First-principles data

AlB4Sb3As2 (space group R3m), ε_[11-20] = +1.5%, uniaxial by PBEsol → lattice constant a 3.601 Å, lattice parameter c 47.38 Å, D_calc 5.435 g/cm³, nearest-neighbor distance averaged over all atoms 2.207 Å, min. As–1NN distance 2.063 Å, maximum first-shell bond length around arsenic 2.191 Å
CoAgCuAl5 (space group P3m1) by r2SCAN → D_calc 5.127 g/cm³, nearest-neighbor distance averaged over all atoms 2.417 Å, lattice constant a 4.184 Å, lattice parameter c 7.802 Å, mean bond length between the Co site and its 11 nearest neighbours 2.579 Å
EuMgAl3 (space group I-4m2) by PBEsol → lowest Γ-point phonon frequency excluding acoustic modes (imaginary reported as negative) 99.57 cm⁻¹
ScAl3BN5 (space group R3m) by r2SCAN → mh* (harmonic average over directions) 0.678 m_e
ZrSn2SSe5 (space group P3m1) by BEEF-vdW → average electron effective mass 0.46 m_e
CaIrAl4Si2 (space group P4/mmm), under +1.2% shear between [100] and [001] by optB88-vdW → theoretical bandgap energy 0.00 eV
GeC (space group P63/mmc), -3.6% uniaxial strain along [0001] by r2SCAN+rVV10 → lowest Γ-point phonon frequency excluding acoustic modes (imaginary reported as negative) 52.94 cm⁻¹
NdPd2Sn2 (space group I4/mmm), using the NdPd2Ge2 cell parameters by r2SCAN (remark: doubtful: the cell isn't fully relaxed) → electronic DOS in a window of about ±0.2 eV centered on the Fermi energy 1.281 states/eV per atom, electron spin polarization in an energy window around EF 57.13 %, max. atomic spin moment ms 3.391 μB
Y3NiAg2 (space group P4/mmm) by r2SCAN → ΔEf -0.34 eV per atom
Ba4Au2SbP (space group P2/m) by PBEsol → mh* (harmonic average over directions) 0.205 m_e, VRH shear modulus G 10.18 GPa, E_VRH 26.22 GPa, νH 0.288, isotropic aggregate VP 2.338 km s⁻¹
Mo2V2STe7 (space group P3m1) by TASK → electronic DOS in a window of about ±0.4 eV centered on the Fermi energy 0.303 states/eV per atom, electron spin polarization in an energy window around EF 28.03 %, max. atomic spin moment ms 1.646 μB
LiScTaCoCu2Al3 (space group Pm), +1.6% biaxial strain parallel to (001), zero out-of-plane strain by HSE06 → electronic DOS in a window of about ±0.2 eV centered on the Fermi energy 0.468 states/eV per atom, elastic strain energy 5.387 meV/atom, mean in-plane stress σ∥ (positive = tensile) 3.435 GPa
Ti3Ta2AlC2 (space group P3m1) by PBEsol+DMFT → largest screened d-shell local moment in the paramagnetic phase 0.260 μB, maximum equal-time d-shell moment 1.667 μB, m*/m_band 1.133
WTiSn2Se8 (space group C2/m) by r2SCAN (remark: doubtful: the average over energy may be far from the value at the Fermi level itself, and can even change the other way) → electronic DOS in a window of about ±0.4 eV centered on the Fermi energy 0.456 states/eV per atom
C9H6FeO8 (space group P-1), under 1 GPa by HSE06+D3(BJ) → volume 10.9 Å^3/atom; vs experiment: C9H6FeO8 (P-1) at ambient pressure: volume 11.81 Å³/atom (100 K, diffraction)
Y2MnNi4P3 (space group P-4m2) by MACE-MPA-0 (machine-learned potential) → second-order elastic constant C44 71.29 GPa, νH 0.311, isotropic aggregate VP 5.928 km s⁻¹, speed of sound (shear waves, polycrystal) 3.106 km s⁻¹, θD^el 424.1 K
Zr5GaCd2 (space group I4/mcm) by PET-OMat-S (machine-learned potential) (remark: without LO-TO splitting) → highest Γ-point phonon frequency 212 cm⁻¹
NaBe4As3 (space group R-3m) by SCAN+rVV10 → volume 15.8 Å^3/atom
Sc5CuSe6S2 (space group R3m), -0.5% equibiaxial strain in (0001) by HSE06 → theoretical direct band gap 1.971 eV, elastic strain energy 0.439 meV/atom, mean in-plane stress σ∥ (positive = tensile) -0.524 GPa
Al3Ga4N4P3 (space group Imm2), ε_[010] = +3%, uniaxial by r2SCAN+rVV10 → lattice constant a 3.478 Å, lattice parameter b 3.582 Å, lattice parameter c 33.07 Å, D_calc 4.102 g/cm³, nearest-neighbor distance averaged over all atoms 2.086 Å, min. P–1NN distance 2.280 Å
CsTlRuH6 (space group F-43m) by SevenNet-l3i5 (machine-learned potential) → ΔEf -0.02 eV per atom
Mo6Pt7 (space group R-3m) by HISS → electronic DOS in a window of about ±0.4 eV centered on the Fermi energy 0.539 states/eV per atom
MnAgCuAl (space group F-43m), -1% equibiaxial strain in (001) by PBEsol → net magnetic moment μ 0.90 μB/atom
Li6PS5Cl (space group F-43m) by LAK → volume 20.6 Å^3/atom
NbB2 (space group P6/mmm), on the lattice of WB2 by HSE06 → θD^el 912.1 K; vs experiment: unstrained NbB2 (P6/mmm): Debye temperature 846 K (polycrystal, calorimetric, low-temperature specific heat)
TaPt3 (space group Fm-3m) by HSE06 → lowest Γ-point phonon frequency excluding acoustic modes (imaginary reported as negative) 84.30 cm⁻¹
FeCo2Ni2Pt (space group Amm2), Amm2 ordering, 71% unlike pairs by PBEsol+DMFT → largest screened d-shell local moment in the paramagnetic phase 2.527 μB, maximum equal-time d-shell moment 2.766 μB
Ruddlesden-Popper Sr2SnO4 (space group I4/mmm), under 3 GPa by PBEsol → volume 14.5 Å^3/atom
PtRhNiAl3 (space group P4mm), +2.4% strain along [110], no Poisson relaxation by r2SCAN+rVV10 → electronic DOS in a window of about ±0.2 eV centered on the Fermi energy 0.371 states/eV per atom, elastic strain energy 7.192 meV/atom, uniaxial stress (tension positive) 7.069 GPa
Zn2Sb2O7 (space group C2/m) by r2SCAN → ΔEf -1.49 eV per atom
BClBrI (space group P21/m), -1% equibiaxial strain in (010) by HSE06+D3 → theoretical bandgap energy 4.50 eV
MnFe2CoNi (space group Fmm2) by PBEsol → ΔEf 0.07 eV per atom